{"compound": "Ag2CaPbBr6", "space_group": "R3", "method": "TASK", "electron band mass [m_0]": 0.92}
{"compound": "At2I", "space_group": "C2", "method": "rVV10", "remark": "without LO-TO splitting", "top zone-centre optical mode [cm^-1]": 119}
{"compound": "LaAg2Al2", "space_group": "I4/mmm", "system": "+1% uniaxial strain along [110]", "method": "r²SCAN+D3(BJ)+SOC", "cell volume per atom [Å^3/atom]": 21.2}
{"compound": "ScPt7", "space_group": "Fm-3m", "method": "DFT-HSE06", "electronic density of states near the Fermi level (within about 0.2 eV) [states/eV per atom]": 0.765, "G_VRH [GPa]": 61.46, "Hill-averaged Young's modulus [GPa]": 169.9, "stiffness matrix element C11 [GPa]": 301.8, "stiffness matrix element C12 [GPa]": 211.2, "stiffness matrix element C44 [GPa]": 75.40}
{"compound": "Ta3NbAsSb3", "space_group": "Cm", "method": "DFT-r2SCAN", "average distance from the Sb site to its 6 nearest neighbors [Å]": 2.800}
{"compound": "CaNiAgSi2", "space_group": "F222", "method": "HISS", "calculated band gap Eg [eV]": 0.00}
{"compound": "GaAl2P3", "space_group": "I-4m2", "system": "+1% biaxial strain in the (001) plane", "method": "DFT-PBEsol", "total energy per atom referenced to zero strain [meV per atom]": 1.567, "mean in-plane stress σ∥ (positive = tensile) [GPa]": 1.263}
{"compound": "HfO2", "space_group": "Pbcn", "system": "on the lattice of TiO2", "expt.": "unstrained HfO2 (phase not stated): band gap = 5.8 eV (approximate)", "method": "TM", "calculated band gap Eg [eV]": 4.70}
{"compound": "Y2IrRh", "space_group": "Fm-3m", "method": "DFT-PBEsol", "formation enthalpy [eV per atom]": -0.79}
{"compound": "Zr4InO2S", "space_group": "P-6m2", "method": "DFT-PBEsol", "calculated band gap Eg [eV]": 0.00}
{"compound": "Hf2ZrGa3", "space_group": "Cmmm", "system": "+0.75% biaxial strain in the (001) plane", "method": "DFT-r2SCAN", "electronic density of states near the Fermi level (within about 0.2 eV) [states/eV per atom]": 0.600, "total energy per atom referenced to zero strain [meV per atom]": 1.236, "mean in-plane stress σ∥ (positive = tensile) [GPa]": 1.347}
{"compound": "SrRhGa", "space_group": "P4/nmm", "method": "DFT-r2SCAN", "lowest zone-centre optic mode frequency (negative when imaginary) [cm^-1]": 93.06}
{"compound": "Ca2N2F", "space_group": "C2/c", "system": "-2% biaxial strain in the (001) plane", "method": "DFT-r2SCAN", "maximum distance from N to its first-shell neighbors [Å]": 1.324, "lattice strain Δd/d0 of the (001) planes [%]": 1.192}
{"compound": "Sc3Se2S2", "space_group": "C2/m", "system": "+1% biaxial strain in the (001) plane", "method": "HISS+SOC", "calculated band gap Eg [eV]": 0.00}
{"compound": "Li2H4O2BrI", "space_group": "Pmm2", "method": "mTASK", "calculated band gap Eg [eV]": 7.16}
{"compound": "BBr3", "space_group": "P6_3/m", "system": "at 4 GPa", "expt.": "BBr3 (P63/m) at ambient pressure: volume = 30.65 Å³/atom (diffraction)", "method": "PBEsol+D3", "cell volume per atom [Å^3/atom]": 22.9}